Computed values

We ran DFT (LDA) on ZrMo$_{2}$N$_{3}$ (P6$_{3}$22) ((11-20) in-plane biaxial strain of -1.2%) and found that its D(E) averaged from about 0.4 eV below to about 0.4 eV above E$_{F}$ is 0.401 states/eV per atom, its total energy per atom referenced to zero strain is 5.955 meV/atom and its ⟨σ$_{∥}$⟩ (tension positive) is -7.583 GPa.

When VW$_{2}$N$_{3}$ (R32) is calculated with SevenNet-l3i5 (machine-learned potential), the ΔH$_{f}$ is -0.48 eV atom⁻¹.

When Hg$_{2}$PBr (R3m) is calculated with DFT (LDA), the atomic volume is 28.1 Å³ per atom.

When Li2F (P-3m1) is calculated with optB88-vdW (remark: doubtful), the D(E) averaged from about 0.2 eV below to about 0.2 eV above E$_{F}$ is 0.132 states/eV per atom.

We ran AM05 on ordered Ge$_{0.25}$Si$_{0.75}$O$_{2}$ (P3m1) and found that its atomic volume is 18.4 Å³ per atom.

We ran DFT-PBE on NaYSe$_{2}$ (R-3m) and found that its ρ$_{calc}$ is 4.303 g cm⁻³, its mean NN distance is 2.924 Å, its a-axis lattice constant is 4.143 Å, its c lattice constant is 21.01 Å and its mean distance d$_{avg}$ of the 6 nearest atoms from the Y site is 2.881 Å. Measurements on it find a = 4.118, c = 20.82 Å (α-NaFeO2 type, hexagonal axes).

When CoCuAl (Pm) is calculated with SevenNet-l3i5 (machine-learned potential), the ΔH$_{f}$ is -0.20 eV atom⁻¹.

We ran DFT-PBEsol on Sr$_{2}$CoVO$_{6}$ (P4/mmm) (under 4 GPa) and found that its atomic volume is 10.7 Å³ per atom.

We ran DFT-PBEsol on PbCdSe2 (Cm) (on the lattice of PbCdS2) and found that its electron effective mass is 0.47 mₑ.

When bcc elemental iron is calculated with DFT (LDA), the net magnetization is 1.95 μB/atom. In the lab, Fe (Im-3m) shows a saturation moment per atom of 2.22 μB (ground state).

We ran DFT (LDA) on metallic silver (R-3m) and found that its atomic volume is 16.3 Å³ per atom. In experiments on Ag (Fm-3m), the volume is 17.05 Å³/atom (293 K, diffraction).

We ran DFT-PBE on LiLaBi$_{2}$O$_{7}$ (I-4m2) (applied [100]–[001] shear of +5.4%) and found that its theoretical band gap E$_{g}$ is 0.00 eV.